Relaxed structures from a DFT study of AlP (F-43m) with S on 1.56% of the P sites (3.8×10²⁰ cm⁻³); periodic array of neutral dopants, at the undoped r2SCAN lattice

They can include metastable forms, forms that only their symmetry keeps from distorting, and reference structures, such as a clean host or a free molecule. Many lattices were held, and may come from another functional.

A doped cell (64 Al, 63 P and 1 S atoms), relaxed in r2SCAN on the undoped crystal's lattice:
128
Lattice="0 10.9567 10.9567 10.9567 0 10.9567 10.9567 10.9567 0" pbc="T T T"
Al 2.739 2.739 0.015
Al 5.478 5.478 0
Al 8.218 8.218 0
Al 10.956 10.956 0.015
P 1.37 1.37 1.375
P 4.11 4.11 1.371
P 6.848 6.848 1.37
P 9.586 9.586 1.371
Al 5.476 2.737 2.741
Al 2.737 5.476 2.741
Al 8.218 5.478 2.739
Al 5.478 8.218 2.739
Al 10.958 8.22 2.741
Al 8.22 10.958 2.741
Al 13.698 10.955 2.745
Al 10.955 13.698 2.745
P 4.108 1.37 4.109
P 1.37 4.108 4.109
P 6.847 4.11 4.107
P 4.11 6.847 4.107
P 9.586 6.849 4.107
P 6.849 9.586 4.107
P 12.326 9.588 4.109
P 9.588 12.326 4.109
Al 2.739 2.739 5.479
Al 8.203 2.739 5.478
Al 5.476 5.476 5.48
Al 10.956 5.493 5.478
Al 2.739 8.203 5.478
Al 8.22 8.22 5.48
Al 13.698 8.223 5.477
Al 5.493 10.956 5.478
Al 10.957 10.957 5.479
Al 16.43 10.955 5.477
Al 8.223 13.698 5.477
Al 10.955 16.43 5.477
P 6.843 1.37 6.848
P 4.108 4.108 6.847
P 9.592 4.104 6.837
P 1.37 6.843 6.848
P 6.848 6.848 6.848
P 12.326 6.853 6.848
P 4.104 9.592 6.837
P 9.588 9.588 6.847
P 15.065 9.588 6.848
P 6.853 12.326 6.848
P 12.326 12.326 6.848
P 9.588 15.065 6.848
Al 8.217 5.479 8.224
Al 13.696 5.493 8.218
Al 5.479 8.217 8.224
Al 10.955 8.223 8.219
Al 16.433 8.22 8.216
Al 8.223 10.955 8.219
Al 13.695 10.957 8.217
Al 19.16 10.956 8.218
Al 5.493 13.696 8.218
Al 10.957 13.695 8.217
Al 16.43 13.698 8.219
Al 8.22 16.433 8.216
Al 13.698 16.43 8.219
Al 10.956 19.16 8.218
Al 10.915 2.781 8.259
Al 2.781 10.915 8.259
P 9.592 1.359 9.582
P 6.848 4.107 9.586
P 12.337 4.104 9.582
P 4.107 6.848 9.586
P 9.588 6.848 9.586
P 15.067 6.849 9.589
P 1.359 9.592 9.582
P 6.848 9.588 9.586
P 12.327 9.588 9.586
P 17.803 9.586 9.589
P 4.104 12.337 9.582
P 9.588 12.327 9.586
P 15.065 12.326 9.586
P 6.849 15.067 9.589
P 12.326 15.065 9.586
P 9.586 17.803 9.589
Al 8.217 2.746 10.957
Al 5.479 5.479 10.957
Al 10.95 5.479 10.957
Al 2.746 8.217 10.957
Al 8.217 8.217 10.957
Al 13.694 8.22 10.954
Al 5.479 10.95 10.957
Al 10.955 10.955 10.951
Al 16.433 10.958 10.954
Al 8.22 13.694 10.954
Al 13.698 13.698 10.951
Al 10.958 16.433 10.954
P 9.588 4.107 12.327
P 6.848 6.848 12.326
P 12.327 6.848 12.326
P 4.107 9.588 12.327
P 9.588 9.588 12.326
P 15.067 9.586 12.325
P 6.848 12.327 12.326
P 12.326 12.326 12.321
P 17.805 12.326 12.326
P 9.586 15.067 12.325
P 15.064 15.064 12.326
P 12.326 17.805 12.326
Al 8.217 5.479 13.696
Al 5.479 8.217 13.696
Al 10.95 8.217 13.696
Al 8.217 10.95 13.696
Al 13.696 10.956 13.681
Al 10.956 13.696 13.681
Al 16.435 13.703 13.696
Al 13.703 16.435 13.696
P 9.588 6.848 15.067
P 6.848 9.588 15.067
P 12.337 9.592 15.07
P 9.592 12.337 15.07
P 15.061 12.315 15.07
P 12.315 15.061 15.07
P 17.805 15.064 15.067
P 15.064 17.805 15.067
Al 8.217 8.217 16.428
Al 10.915 10.915 16.393
Al 13.738 13.738 16.393
Al 16.435 16.435 16.428
P 9.592 9.592 17.816
S 12.326 12.326 17.805
P 15.061 15.061 17.816
P 17.805 17.805 17.805
